Computed values

* MoNbSeTe₃ (P3m1), biaxial ε∥ = +1.5%, (0001) plane: r²SCAN+rVV10 (remark: without LO-TO splitting) highest zone-center phonon 282 cm⁻¹
* O₈Si₂TiZr (I4̄m2): rigid-ion Morse (force field) energy of mixing from ZrSiO4 and TiSiO4 in the I41/amd structure 47.09 meV/atom
* CoAlGe (P4/nmm), +2% biaxial strain in the (110) plane: HSE06 volume 14.6 Å³ per atom
* Ge₂Hf₂NiPt (R3m): SCAN+rVV10 hole mass (harmonic mean over directions) 0.542 m_e
* kesterite Cu2ZnSnSe4 (I-4), +0.5% biaxial strain in the (100) plane: B3LYP calculated band gap 1.04 eV; vs expt.: unstrained Cu2ZnSnSe4 (I-4): band gap 1.05 eV (single crystal, electrolyte electroreflectance)
* As₂Ba₂MnO₂Zn₂ (I4/mmm), biaxial ε∥ = -0.5%, (001) plane: HSE06 calculated band gap 0.00 eV
* Mg8SeSTe6 (Pm), -1% uniaxial strain along [010]: r2SCAN lowest optical phonon at the zone centre (negative if imaginary) 42.50 cm⁻¹
* MgTe (P4₂/mnm): HSE06 calculated band gap 3.26 eV; vs expt.: MgTe (F-43m): band gap 3.67 eV (2 K)
* tetragonal HfO₂, biaxial ε∥ = -2.4%, (001) plane: r2SCAN lowest optical phonon at the zone centre (negative if imaginary) 114.2 cm⁻¹, mean lattice thermal conductivity at 300 K 7.193 W/(m K), lattice thermal conductivity across the c axis at 300 K 8.079 W/(m K), lattice thermal conductivity along the c axis at 300 K 5.422 W/(m K), mean lattice thermal conductivity at 300 K with a single isotope of each element 7.204 W/(m K); vs expt.: unstrained HfO2 (monoclinic, P21/c): thermal conductivity 1.14 W/(m K); unstrained HfO2 (phase not stated): thermal conductivity 1.67 W/(m K) (311 K), thermal conductivity 1.7 W/(m K) (298 K, typical insulator ceramic, specific gravity 9.0)
* Ba2Zn4Al2SiGe (Amm2): HISS calculated band gap 0.00 eV
* Cd₄Co (I4/m), (001) biaxial strain, ε∥ = +2.25%, ε⊥ = 0: PBEsol lowest optical phonon at the zone centre (negative if imaginary) 31.64 cm⁻¹
* AsLa₆P₃Se₂ (C2), biaxial ε∥ = +1.6%, (100) plane: PBEsol (remark: without LO-TO splitting) highest zone-center phonon 251 cm⁻¹
* hexagonal CoGeMn (P6₃/mmc), biaxial ε∥ = +2.4%, (101̄0) plane: LDA density of states within about 0.2 eV of the Fermi level 0.890 states/eV per atom, spin polarisation near the Fermi level -32.71 %, largest spin moment on one atom 2.903 μB; vs expt.: CoGeMn (hexagonal Ni2In-type, P63/mmc): ordered moment 2.4 μB (for Mn, NMR)
* AgSn₃ (P4/mmm): PBEsol volume 23.9 Å³ per atom
* ordered W₀.₅Mo₀.₅N (Amm2): PBEsol density of states within about 0.2 eV of the Fermi level 0.529 states/eV per atom, shear modulus (Hill average) 180.6 GPa, Young's modulus (Hill average) 469.0 GPa, Poisson's ratio (Hill average) 0.298, longitudinal speed of sound in a polycrystal 7.009 km/s, transverse speed of sound in a polycrystal 3.758 km/s
* Cu₂O₂Sr (I4₁/amd), ε_[001] = -1%, uniaxial: r2SCAN calculated band gap 2.15 eV; vs expt.: unstrained Cu2O2Sr (tetragonal, I41/amd): band gap 3.3 eV (direct)
* Ga₂MgSe₃Te (P1): r2SCAN formation energy -0.84 eV per atom
* Fe₂Nb₉Ru (C2/m), biaxial ε∥ = +1%, (001) plane: r2SCAN volume 16.4 Å³ per atom
* Hg₄SSe₂Te (Amm2): PBEsol shear modulus (Hill average) 14.04 GPa, Young's modulus (Hill average) 38.49 GPa, Poisson's ratio (Hill average) 0.371, longitudinal speed of sound in a polycrystal 2.943 km/s, transverse speed of sound in a polycrystal 1.334 km/s, elastic Debye temperature 145.0 K
* CoPt₄ (I4/mmm): PBEsol+DMFT largest lasting moment of a d shell in the paramagnet 1.462 μB, largest instantaneous moment of a d shell 1.853 μB, mass enhancement of the quasiparticles 2.215
* AsGa₄P₂Sb (I4̄): BEEF-vdW hole mass (harmonic mean over directions) 0.091 m_e, highest zone-centre vibration of the computed cell 340.2 cm⁻¹, energy of mixing from Ga4P3Sb and Ga4As3Sb in the I-42m structure -2.313 meV/atom
* CdCl₃Rb (P6₃/mmc): r²SCAN+SOC hole mass (harmonic mean over directions) 1.308 m_e
* PdSe2F (C2221): HSE06 formation energy -0.55 eV per atom
* Pt3Pd3GeSi2 (P-62m): PET-OMAD-S (machine-learned potential) lowest optical phonon at the zone centre (negative if imaginary) 38.54 cm⁻¹
* CaO₃Pt (Cmcm): HSE06 formation energy -1.62 eV per atom
* Hg₄MgSeTe₄ (R3m): PBEsol formation energy -0.30 eV per atom
* Cu₂STe₃V (Cm): optB88-vdW density of states within about 0.4 eV of the Fermi level 0.488 states/eV per atom
* Ruddlesden–Popper Cl₂Cs₂I₂Pb: r2SCAN (remark: doubtful: two programs disagree under PBEsol) static dielectric constant 10.3
* W4Cr (I4/m): PBEsol (remark: without LO-TO splitting) highest zone-center phonon 271 cm⁻¹
* GeIn₄Sb₂Te (I4̄2m): PBEsol lowest optical phonon at the zone centre (negative if imaginary) 36.42 cm⁻¹
* ordered Zr₀.₅Ti₀.₅Se₃ (Pm): r²SCAN+rVV10 (remark: doubtful: it includes the strain energy of another functional's geometry) formation energy -1.09 eV per atom
* HgPbSe₂ (P4̄m2), (110) biaxial strain, ε∥ = +3%, ε⊥ = 0: HSE06 calculated smallest direct gap 1.276 eV, energy relative to the unstrained cell 15.53 meV/atom, mean in-plane stress, positive in tension 2.254 GPa